PBE run on GaAlNAs in Pm, #6, sulfur on the arsenic site (S_As) (next to 3 Al and 1 Ga), 25% S substitution finished: density of states within about 0.4 eV of the Fermi energy = 0.139 states/eV per atom
LDA run on PbO (lead monoxide) in P4/nmm, #129, 2D sheet, 1-layer-thick film finished: cleavage energy = 0.3 J/m^2
PBE run on WSSe in P-3m1, P substituting for S, 1 in 8 finished: computed widest band gap in the vicinity of the Fermi level = 0.324 eV, computed energy separation between the highest filled and lowest empty states = 0.000 eV [measured: WSSe (P3m1): optical gap = 1.84 eV (film, 1 layer, photoluminescence band centre)]
HSE06 run on Al2TeSe, 2D sheet (remark: doubtful) finished: valence band maximum below the vacuum level = 5.8 eV
PBEsol run on MgSiO3 in C2/m, (001) surface, 5.5 Å film finished: conduction band minimum below the vacuum level = 3.6 eV
PBEsol run on Ba4HfZrSn2O12 in I4/mmm, #139 finished: computed Eg = 1.9 eV
PBE run on WIrO4 in P21/c finished: minimum interatomic distance = 1.952 Å
PBEsol run on Ti3Cr2N5 (titanium chromium nitride) in C2/m, #12, (100)-oriented surface, 4.2 Å slab finished: magnetic moment per atom = 0.3 Bohr magnetons per atom
r²SCAN run on In2GaAl2P5 (indium gallium aluminum phosphide) in Cm, #8, (010)-oriented surface, 7.9 Å slab finished: conduction band minimum below the vacuum level = 4.1 eV
LDA run on Sn3Se2Te in Immm, (100) surface, 4.4 Å film finished: conduction band minimum below the vacuum level = 4.0 eV
PBE run on Sc3In2N5 (scandium indium nitride) in Immm, #71 (remark: doubtful) finished: conduction-band effective mass = 0.47 m_0
revPBE run on Cu2NCl(100) surface in C2, #5, 9.5 Å slab (remark: doubtful: it includes the strain energy of another functional's geometry) finished: specific surface energy = 0.5 J/m^2